Simulation summary

Compound	Symmetry	Functional	Remark	Average volume per atom [Å3/atom]	observed
alpha-ditantalum carbide	-	revTPSS	-	13.6	volume = 13.77 Å³/atom (293 K, diffraction)
GeIn2Na2S6	Cc	LDA	-	23.9	volume = 25.07 Å³/atom (293 K, diffraction)
chalcopyrite ZnSnP2	I-42d	optB88-vdW	-	23.2	-
rock-salt RbCl	Fm-3m	optB88-vdW	-	35.2	volume = 35.60 Å³/atom (diffraction)
lithium trivanadate (LiV3O8)	P21/m	optB86b-vdW	-	11.2	volume = 11.48 Å³/atom (diffraction)
CsCl-type CsAu	Pm-3m	HSE06	-	42.0	volume = 38.60 Å³/atom (293 K, diffraction)
cubic thallium manganese trichloride	-	r2SCAN+D3	D3 may have made this false	25.2	-
titanium dodecaberyllide (TiBe12)	I4/mmm	OFR2	-	8.6	-
α-thallium metal	-	HSEsol	-	28.5	volume = 28.57 Å³/atom (297 K, diffraction)
cubic perovskite strontium metagermanate	-	PBE0	-	10.9	SrGeO3 (C2/c): volume = 15.91 Å³/atom (293 K, diffraction)
HfMo2	Fd-3m	PET-MAD (a learned potential that was trained on r2SCAN), at its own relaxed structure and not DFT's	-	17.8	volume = 18.13 Å³/atom (diffraction)
Heusler Pd2SnTi	-	optB88-vdW	-	16.8	-